First-principles data

| Formula | Symmetry | System | Method | Remark | Result | lab value |
|---|---|---|---|---|---|---|
| FeBiO3 | R3c | no spin | LDA+U | doubtful: it includes the strain energy of another functional's geometry | total energy with respect to the ferromagnetically initialised solution 1479 meV per Fe atom | - |
| Ge2SbGaTe5 | P3m1 | +2.4% uniaxial strain along [0001], other dimensions held | AM05 | - | electronic DOS in a window of about ±0.2 eV centered on the Fermi energy 0.310 states/eV per atom | - |
| gamma-InSe | R3m | -1% uniaxial strain along [0001] | HSE06@PBE | - | calculated smallest direct gap 0.765 eV | unstrained InSe (rhombohedral, R3m): smallest direct gap 1.35 eV |
| ordered W0.25Mo0.75 | C2/m | Immm order | PBE | - | volume per atom 15.8 Å3/atom | - |
| TiSiO4 | P2 | -3.6% uniaxial strain along [010], other dimensions held | SCAN | doubtful | reciprocal of the direction-averaged inverse hole effective mass 2.265 m_e | - |
| fcc Cu | - | - | LDA | - | C44 115.5 GPa; Hill-averaged Poisson ratio 0.342; longitudinal sound speed in the polycrystalline material 5.543 km/s; transverse sound velocity vt of the polycrystalline aggregate 2.714 km/s; θD from the mean sound velocity 409.4 K | C44 75.8 GPa (fcc, single crystal, listed beside 0 K calculations), Poisson's ratio 0.34 (fcc, 298 K), longitudinal speed of sound 4.62 km/s (ultrasonic), transverse speed of sound 2.325 km/s (polycrystal, 295 K), Debye temperature 343 K (low-temperature value) |
| wurtzite InP | P63mc | +2.4% uniaxial strain along [0001] | RPBE | - | calculated VBM–CBM gap 0.66 eV | InP (P63mc): band gap 1.42 eV (nanostructure, 300 K, photoluminescence) |
| FeGa2S4 | - | sheet, +1.5% biaxial strain in its plane | PBEsol | - | total magnetic moment per atom 0.55 μ_B/atom | - |
| NbTi3O8 | P2/m | - | LDA | doubtful: it includes the strain energy of another functional's geometry | formation energy per atom -3.29 eV/atom | - |
| Al2YLaO6 | R32 | - | MACE-MPA-0 (machine-learned potential) | without LO-TO splitting | ω_max(Γ) 730 1/cm | - |
| MgIn2Te4 | I-4 | - | PBEsol | - | volume per atom 34.5 Å3/atom | - |
| TiBr3 | - | sheet | r2SCAN | - | formation energy per atom -1.57 eV/atom | - |
| Na2GeO3 | Cmc2_1 | at 15 GPa | PBEsol | - | volume per atom 11.7 Å3/atom | Na2GeO3 (Cmc21) at ambient pressure: volume 13.83 Å³/atom (diffraction) |
| 2H-Ag | - | - | LDA | - | volume per atom 16.1 Å3/atom | volume 17.81 Å³/atom (diffraction) |
| ordered Cd0.5Zn0.5S0.5Se0.5 | P3m1 | +2% biaxial strain in the (0001) plane, other dimensions held | PBE | - | calculated VBM–CBM gap 1.00 eV | Cd0.5Zn0.5S0.5Se0.5 (wurtzite, P63mc): band gap 2.45 eV (film, 300 K, optical transmission) |
| Pb2Mo | P6_222 | - | PBE | - | min. optical phonon freq. at Γ (imag. as negative) 44.08 1/cm | - |
| ordered Ba0.5Sr0.5RuO3 | Amm2 | +1% biaxial strain in the (010) plane | SevenNet-l3i5 (machine-learned potential) | - | E_strained − E_unstrained 2.244 meV/atom; average in-plane normal stress (+ tensile, − compressive) 2.697 GPa | - |
| cubic ZrCaO3 | - | - | r2SCAN | doubtful | reciprocal of the direction-averaged inverse hole effective mass 1.287 m_e | - |
| ordered Mg0.5Zn0.5GeO2 | P3m1 | - | PBE | - | reciprocal of the direction-averaged inverse hole effective mass 3.436 m_e | - |
| Pb2BiTaO6 | Pmna | - | MACE-MPA-0 (machine-learned potential) | - | formation energy per atom -1.82 eV/atom | - |
| CoAuO3 | Cmcm | - | r2SCAN | - | total magnetic moment per atom 0.00 μ_B/atom | - |
| Ti | P6/mmm | - | PBE | - | volume per atom 17.2 Å3/atom | Ti (P63/mmc): volume 17.66 Å³/atom (diffraction) |
| bcc Hf | - | - | optB88-vdW | - | volume per atom 22.1 Å3/atom | Hf (P63/mmc): volume 22.38 Å³/atom (diffraction) |
| Al2Mo | P4/mmm | +1.5% biaxial strain in the (001) plane | LDA | - | electronic DOS in a window of about ±0.2 eV centered on the Fermi energy 0.509 states/eV per atom; mean Fermi velocity ⟨vF⟩ 3.991 10⁵ m/s | - |
| ScAuCl4 | C2/m | at 3 GPa | PBE+D3(BJ) | without LO-TO splitting | ω_max(Γ) 322 1/cm | - |
| Na2ClF | P4/mmm | - | PET-MAD-S 1.6 (machine-learned potential) | - | Hill shear modulus 19.36 GPa; VRH Young's modulus 48.82 GPa; C11 61.44 GPa; C12 26.85 GPa; C13 13.25 GPa; C33 76.50 GPa | - |
| FeNiSbCl | P3m1 | - | PET-OMat-S (machine-learned potential) | - | volume per atom 18.0 Å3/atom | - |
| B2NP | P-6m2 | - | rVV10 | - | formation energy per atom 0.10 eV/atom | - |
| B5P4Sb | Imm2 | - | GFN1-xTB (tight binding) | - | Hill shear modulus 121.7 GPa; VRH Young's modulus 288.5 GPa; Hill-averaged Poisson ratio 0.185; empirically estimated Vickers hardness 18.38 GPa; longitudinal sound speed in the polycrystalline material 8.983 km/s; transverse sound velocity vt of the polycrystalline aggregate 5.583 km/s | - |
| B1 BaO | - | at 1 GPa | PBEsol | - | me* 0.47 m_e | BaO (phase not stated) at ambient pressure: electron mass 0.86 m_e (500 to 700 K, polaron, Hall mobility) |
| orthorhombic MoO3 | - | -1% uniaxial strain along [100] | HSE06@PBE | - | calculated smallest direct gap 4.287 eV | MoO3 (orthorhombic alpha-MoO3, Pnma): smallest direct gap 3.2 eV (nanostructure, diffuse reflectance spectroscopy) |
| Fe3Ga | Fm-3m | on the lattice of Fe3Si | PBEsol | - | min. optical phonon freq. at Γ (imag. as negative) 241.4 1/cm | - |